| Crystal | Symmetry | Case | expt. | Functional | Remark | Result |
|---|---|---|---|---|---|---|
| epsilon-Cu3Sn | Pmmn | - | volume = 14.05 Å³/atom (diffraction) | LDA | - | V/N 13.5 Å³ per atom |
| Al2InGaO6 (aluminum indium gallium oxide) | P-3m1 | - | - | MACE-MPA-0+D3(BJ) (machine-learned potential) | without LO-TO splitting | highest-frequency Γ mode without LO–TO splitting 725 cm⁻¹ |
| Sc3InN4 (scandium indium nitride) | R-3m | -0.8% equibiaxial strain in (0001) | - | PBE | - | V/N 11.8 Å³ per atom |
| ScCo6InN2 (scandium cobalt indium nitride) | P4/mmm | (001) plane strained biaxially by -3%, remaining dimensions unchanged | - | PBEsol | - | mean NN distance 2.000 Å; shortest center-to-vertex distance in the Co coordination polyhedron 1.835 Å; d_max from Co to its first coordination shell 1.910 Å |
| wolframite-type manganese(II) tungstate | - | +3% equibiaxial strain in (100) | MnWO4 (P2/c): a = 4.824, b = 5.75, c = 4.99 Å (on the paper's own axes); unstrained MnWO4 (monoclinic, P2/c): density = 7.261 g/cm³ (X-ray) | PBEsol | - | cell parameter a 4.606 Å; cell length b 5.893 Å; c-axis lattice parameter 5.126 Å; mass density 7.229 g cm⁻³; mean NN distance 1.897 Å; shortest center-to-vertex distance in the W coordination polyhedron 1.808 Å |
| rock-salt germanium carbide | Fm-3m | - | - | PET-MAD-S 1.6 (machine-learned potential) | - | V/N 10.2 Å³ per atom |
| Zn4Ta2O9 (zinc tantalum oxide) | P-3c1 | -1.5% equibiaxial strain in (0001) | - | r²SCAN | - | V/N 10.8 Å³ per atom |
| ScPb2BiO6 | Fm-3m | - | - | r²SCAN | - | lowest zone-center optical phonon frequency (negative if imaginary) -176.9 cm⁻¹ |